Calculations on ZrMo2O8 [P-3m1] with r²SCAN+rVV10 yield a magnetization M of 0.00 Bohr magnetons per atom.
Calculations on a 4H-SiC crystal grown in hydrogen (10^−1 bar, 1950 °C, anion share 0.9) with Al incorporated at 10^18.8 cm⁻³ with HSE06 defect energies in mass action (remark: hydrogen from H2 or its compound with the anion, whichever gives it the lower chemical potential; in holes, at the solubility limit) yield a log₁₀(doping limit/cm⁻³) of 18.91.
With r2SCAN meta-GGA, we obtain for BiAsO4 [I41/a] a crystallographic density D_x of 7.60 g/cm^3 and a cohesion energy of 4.14 eV/atom. In the lab, it shows a density of 7.64 g/cm³ (tetrarooseveltite, scheelite type, from X-ray cell).
With r2SCAN meta-GGA, we obtain for lanthanum nickel carbide (La4NiC) [Cmcm, no. 63] a formation energy from the elements of -0.11 eV/atom.
Calculations on MoTe2, doped with 10^19.5 cm⁻³ Nb, grown at 650 °C with anion share 0.3 with HSE06 defect energies in mass action (remark: an upper limit) yield a log10 of the compensating charge density in e/cm³ of 12.
With r2SCAN meta-GGA, we obtain for palladium phosphide (Pd6P) [P4/mmm, no. 123] an atomic volume of 15.0 Å³/atom. As measured, Pd6P (P21/c) has a volume of 14.72 Å³/atom (diffraction).
With HSE06 hybrid DFT, we obtain for cesium zinc oxide (Cs2ZnO2) [P21/c, no. 14] a calculated E_g of 3.28 eV.
With RPBE, we obtain for Rh-covered Ir(111) strained by −0.3% at a temperature of 110 °C and a pressure of 100 Pa (remark: counted from water less hydrogen) an O adsorbate energy of 0.69 eV.
Calculations on an impurity atom of barium in the Al3Ga33N36 lattice with HSE06 with charge correction, and PBE+U band edges corrected to HSE06 yield a trap level above the valence band edge of 1.369 eV.
With VASP (PBE, half hole), we obtain for a surface of H3C–Si–CH2–Si–H dimers at an applied strain of +1.5% a left-atom Si 2p BE shift of 0.68 eV and a shift in 2p binding energy of the Si atom on the right of 0.45 eV.
Calculations on erbium iron boride (ErFe2B2) [I4/mmm, no. 139] with r2SCAN meta-GGA (remark: 4f moments left out) yield a magnetization M of 0.65 Bohr magnetons per atom.
Calculations on PbZr3Si4O16 [Cm] with HSE06 hybrid DFT yield a calculated E_g of 3.54 eV.
With r2SCAN meta-GGA, we obtain for lanthanum palladium platinum phosphide (LaPdPtP2) [I-4m2, no. 119] a magnetization M of 0.00 Bohr magnetons per atom.
With r2SCAN meta-GGA, we obtain for Th4C3O [Pm-3m, no. 221] a formation energy from the elements of -1.09 eV/atom.
With r2SCAN meta-GGA, we obtain for scandium ruthenium phosphide (ScRuP) [P-62m, no. 189] a calculated E_g of 0.00 eV.
With r2SCAN meta-GGA, we obtain for YSbO4 [I41/a, no. 88] a magnetization M of 0.00 Bohr magnetons per atom.
Calculations on beta-Dy(100) with r2SCAN meta-GGA yield a surface formation energy of 0.86 J m⁻².
Calculations on ZrCoBi [F-43m] with r2SCAN meta-GGA yield a crystallographic density D_x of 10.09 g/cm^3, an energy relative to the most stable decomposition products of -94 meV/atom and a cohesion energy of 4.65 eV/atom.
Calculations on palladium gold telluride (PdAuTe2) [P4/mmm, no. 123] with r²SCAN+rVV10 yield an atomic volume of 23.1 Å³/atom.
With r2SCAN meta-GGA, we obtain for ordered W0.5Mo0.5B3(11-23) [R3m, no. 160] a surface formation energy of 2.91 J m⁻².
With VASP (PBEsol), we obtain for silicon (dopant: boron, concentration: 10^19.84 atoms/cm³, growth temperature: 1200 °C) a log10 hole carrier concentration (cm-3) of 19.84, a base-10 logarithm of the equilibrium solubility in cm⁻³ of 20.22 and a dopant chemical potential relative to saturation of -0.142 eV.
With r²SCAN+D4, we obtain for Bi2AcO4I [P4/mmm] a formation energy from the elements of -2.06 eV/atom.
With VASP (RPBE), we obtain for Pt/Os/Ru(0001) under −2% strain at 170 °C a d-band centroid of -2.67 eV, an energy change of the most favourable swap with the second atomic layer of 0.44 eV, an energy of adsorption of CO on the surface of -1.22 eV, an adsorbate–substrate stretch frequency of on-top CO of 522 cm-1 and an atop CO C-O stretch of 2081 cm-1.
Calculations on Cu3BrCl2 [Imm2, no. 44] with r2SCAN meta-GGA yield an atomic volume of 20.3 Å³/atom.